Simulation summary

Crystal, Space group, System, Theory, Remark, Result, lab value
LiAsO₂, "P4mm, tetragonal", -, PBE, -, electron band mass 0.43 m_e, -
ordered ZnS₀.₈Se₀.₂, "Cm, monoclinic", -, PET-OMat-S (machine-learned potential), -, formation energy from the elements -0.8 eV atom⁻¹, -
GaAlAs2, P-4m2, -, PET-MAD-S 1.6+D3(BJ) (machine-learned potential), -, atomic volume 23 Å³ per atom, -
CoPd, "P6̄m2, hexagonal", +2.4% axial strain in the [112̄0] direction, PBEsol, -, magnetic moment per atom 1.1 μ_B/atom, "unstrained CoPd (Fm-3m): saturation moment per atom 1.16 μB (extrapolated to 0 K and infinite field, magnetic induction)"
NaAsTe₂, "P4/mbm, tetragonal", -, r2SCAN, -, crystallographic density D_x 5.070 g/cc; ⟨d_NN⟩ 2.928 Å; lattice parameter a 7.922 Å; lattice constant c 3.686 Å; average distance from the Na site to its 14 nearest neighbors 3.621 Å, -
marcasite FeTe₂, -, -2% axial strain in the [010] direction, PBE, -, lattice parameter a 5.283 Å; unit cell dimension b 6.132 Å; lattice constant c 3.902 Å; crystallographic density D_x 8.172 g/cc; ⟨d_NN⟩ 2.526 Å; shortest center-to-vertex distance in the Te coordination polyhedron 2.526 Å, "FeTe2 (ε, oP6, Pnnm): a = 5.26 Å (on the paper's own axes); unstrained FeTe2 (frohbergite, Pnnm): density 8.067 g/cm³ (calculated from X-ray cell)"
W₂Mo₂SeTe₇, "Pm, monoclinic", -, PBE+D3(BJ), -, atomic volume 24 Å³ per atom, -
AlSb, F-43m, +2% biaxial strain in the (001) plane, PBE, -, lowest Γ-point phonon frequency excluding acoustic modes (imaginary reported as negative) 294.3 cm^-1, -
PdNb₂Te₆, -, freestanding sheet, r2SCAN+rVV10, -, electron work function 4.9 eV, -
Pd, Fm-3m, -, r2SCAN, -, atomic volume 15 Å³ per atom, volume 14.75 Å³/atom (diffraction)
ordered Cd₀.₅Hg₀.₅O, "P4/mmm, tetragonal", "(001) biaxial strain, ε = +0.8%", PBE, -, density of states N(E) averaged over approximately E_F ± 0.2 eV 0.154 states/eV per atom; avg. Fermi velocity v_F 3.598 10⁵ m/s; strain-induced change in total energy 0.386 meV/atom; ⟨σ_∥⟩ (tension positive) 0.750 GPa, -
CuAlTi₂O₆, "R3, rhombohedral", -, rev-vdW-DF2, doubtful, electron band mass 3.03 m_e, -
TiO₂-II, "Pbcn, orthorhombic", -, GFN1-xTB (tight binding), -, atomic volume 9 Å³ per atom, TiO2 (P42/mnm): volume 10.38 Å³/atom (diffraction)
wurtzite AlN, -, "ε_biax = +1% in the (101̄0) plane, all other strains zero", PBE, without LO-TO splitting, ω_max(Γ) 691 cm^-1, "AlN (F-43m): highest zone-centre phonon 646 cm⁻¹ (film, infrared spectroscopic ellipsometry)"
TiMo, "Cmmm, orthorhombic", +2% axial strain in the [001] direction, LDA, -, longest Ti–neighbour distance in the first coordination sphere 3.129 Å; mean ε_trans -0.722 %, -
InAlPAs, "R3m, rhombohedral", "(0001) biaxial strain, ε = -1%", PBEsol, -, atomic volume 24 Å³ per atom, -
Mg2Hg3Te5, Imm2, -, MACE-MPA-0 (machine-learned potential), -, atomic volume 36 Å³ per atom, -
BiFeO₃, "R3c, rhombohedral", "(0001) biaxial strain, ε = -0.5%", r2SCAN, not the ground state, density of states N(E) averaged over approximately E_F ± 0.2 eV 0.316 states/eV per atom; spin polarization near the Fermi level -32.40 %; maximum site-projected spin moment 3.686 Bohr magnetons, "BiFeO3 (R3c): ordered moment 3.9 μB (for Fe, give or take 0.2, including the spin that spreads onto neighbouring oxygen, at 5 K, by inelastic neutron scattering, on a single crystal)"
HfVO₄, "Cmmm, orthorhombic", "+2.25% strain along [001], no Poisson relaxation", PBE, -, calculated band-gap energy 0.0 eV, -
In₃GaP₃Sb, "Pmm2, orthorhombic", -, MACE-MPA-0 (machine-learned potential), -, formation energy from the elements -0.2 eV atom⁻¹, -
AgAuI₂, "P3m1, trigonal", -, PET-OMAD-S (machine-learned potential), -, atomic volume 33 Å³ per atom, -
beta-Ge₃N₄, -, "ε_biax = +3% in the (0001) plane, all other strains zero", PBEsol, -, static dielectric constant ε_0 10, Ge3N4 (phase not stated): static permittivity 6.5 (film)
YScGaN₃, "P3m1, trigonal", -, mBJ, -, calculated band-gap energy 1.7 eV, -
TiNb₄CN₄, "C2/m, monoclinic", -, LDA, -, density of states N(E) averaged over approximately E_F ± 0.2 eV 0.409 states/eV per atom, -
ZrPtSi, Pnma, -, PBE, -, formation energy from the elements -1.2 eV atom⁻¹, -
InGa3Al2N6, P3m1, -1.5% biaxial strain in the (0001) plane, PBE, -, calculated band-gap energy 1.0 eV, -
WCrN, "P4/nmm, tetragonal", "+2% strain along [110], no Poisson relaxation", PET-OMat-S (machine-learned potential), -, "strain-induced change in total energy 9.011 meV/atom; uniaxial stress (+ tensile, − compressive) 12.99 GPa", -
CoPt₂RuSi₄, "Pm, monoclinic", under 6 GPa pressure, r2SCAN, -, magnetic moment per atom 0.0 μ_B/atom, -
PtNiGe₃, "P3m1, trigonal", -, PBE, doubtful: it includes the strain energy of another functional's geometry, formation energy from the elements -0.1 eV atom⁻¹, -
ordered Zn₀.₅Hg₀.₅S, "P4̄m2, tetragonal", -, PBE+D4, -, atomic volume 23 Å³ per atom, -
Na2GeO3, Cmc21, +3% biaxial strain in the (001) plane, PBEsol, -, hole effective mass (harmonic mean over directions) 3.263 m_e; strain-induced change in total energy 8.485 meV/atom; ⟨σ_∥⟩ (tension positive) 3.114 GPa, -
eta-AuSn₄, "Ccce, orthorhombic", "(010) biaxial strain, ε = +0.8%", WC, -, density of states N(E) averaged over approximately E_F ± 0.2 eV 0.451 states/eV per atom, -